Calculated properties

When Nb2Co2GaSb (space group I-42d) is calculated with HSE06 hybrid DFT, the lattice parameter a is 5.777 Å, the unit cell dimension c is 11.53 Å, the mass density is 8.546 g/cm³ and the mean nearest-neighbor separation is 2.468 Å. We ran r2SCAN meta-GGA on InAl3AsSb3 (space group Pmm2) and found that its lattice parameter a is 4.347 Å, its b is 4.347 Å, its unit cell dimension c is 12.29 Å, its mass density is 4.546 g/cm³ and its mean nearest-neighbor separation is 2.632 Å. When C4H12F4O2Se2Sn2 (space group P-1) (under an applied pressure of 4 GPa) is calculated with r2SCAN+D3(BJ), the lattice parameter a is 5.192 Å, the b is 7.339 Å, the unit cell dimension c is 7.405 Å, the mass density is 3.665 g/cm³, the mean nearest-neighbor separation is 1.402 Å and the first-shell F bond distance (max.) is 2.340 Å. We ran r2SCAN meta-GGA on Ba2AgLiTe2F2 (space group P-4m2) and found that its lattice parameter a is 4.537 Å, its unit cell dimension c is 9.664 Å, its mass density is 5.699 g/cm³, its mean nearest-neighbor separation is 2.759 Å, its shortest center-to-vertex distance in the Te coordination polyhedron is 2.847 Å and its first-shell Te bond distance (max.) is 2.847 Å. When CuCN (space group P6mm) (biaxial ε_∥ = +2.4%, (11-20) plane) is calculated with r2SCAN meta-GGA, the lattice parameter a is 3.432 Å, the unit cell dimension c is 4.898 Å, the mass density is 3.029 g/cm³, the mean nearest-neighbor separation is 1.400 Å, the shortest center-to-vertex distance in the N coordination polyhedron is 1.169 Å and the first-shell N bond distance (max.) is 1.169 Å. Experiment gives unstrained CuCN (phase not stated) a density of 2.91 g/cm³. We ran HSE06 hybrid DFT on NaFeAlH6 (space group P312) (+1.5% biaxial strain in the (0001) plane) and found that its lattice parameter a is 4.349 Å, its unit cell dimension c is 5.031 Å, its mass density is 2.254 g/cm³, its mean nearest-neighbor separation is 1.693 Å, its shortest center-to-vertex distance in the Fe coordination polyhedron is 1.604 Å and its first-shell Fe bond distance (max.) is 1.604 Å. When ordered W0.8Mo0.2N (space group P-6m2) (biaxial ε_∥ = -1.5%, (11-20) plane) is calculated with r2SCAN meta-GGA, the lattice parameter a is 2.834 Å, the unit cell dimension c is 14.25 Å, the mass density is 14.91 g/cm³, the mean nearest-neighbor separation is 2.156 Å, the shortest center-to-vertex distance in the N coordination polyhedron is 2.131 Å and the first-shell N bond distance (max.) is 2.215 Å. When hexagonal La2O2S (space group P-3m1) (uniaxially strained by -2% along [1-100]) is calculated with r2SCAN meta-GGA, the lattice parameter a is 4.001 Å, the unit cell dimension c is 6.995 Å, the mass density is 5.777 g/cm³, the mean nearest-neighbor separation is 2.524 Å, the shortest center-to-vertex distance in the La coordination polyhedron is 2.399 Å and the first-shell La bond distance (max.) is 2.428 Å. Experiment gives unstrained La2O2S (P-3m1) a density of 5.77 g/cm³. Experiment gives unstrained La2O2S (hexagonal, P-3m1) a = 4.045 Å. When WFe3Ni4 (space group I4/mmm) is calculated with DFT (PBEsol), the lattice parameter a is 3.493 Å, the unit cell dimension c is 14.58 Å, the mass density is 10.94 g/cm³, the mean nearest-neighbor separation is 2.470 Å, the shortest center-to-vertex distance in the W coordination polyhedron is 2.470 Å and the first-shell W bond distance (max.) is 2.550 Å. We ran HSE06+D3 on Xe (space group P63/mmc) and found that its lattice parameter a is 4.671 Å, its unit cell dimension c is 7.622 Å, its mass density is 3.028 g/cm³ and its mean nearest-neighbor separation is 4.668 Å. Experimentally, Xe (P63/mmc) has a = 4.34 Å (film, 26 K). Experimentally, Xe (solid, Fm-3m) has a density of 3.6 g/cm³. When Sc2CrAuC (space group Cmmm) (spins parallel) is calculated with DFT (PBEsol), the lattice parameter a is 6.347 Å, the b is 6.348 Å, the unit cell dimension c is 3.809 Å, the mass density is 7.593 g/cm³ and the mean nearest-neighbor separation is 2.248 Å. When C10H4N2S2 (space group P-1) (biaxial ε_∥ = -1%, (010) plane) is calculated with HSE06+D3, the lattice parameter a is 3.842 Å, the b is 7.577 Å, the unit cell dimension c is 8.061 Å, the mass density is 1.563 g/cm³, the mean nearest-neighbor separation is 1.235 Å and the shortest center-to-vertex distance in the N coordination polyhedron is 1.158 Å.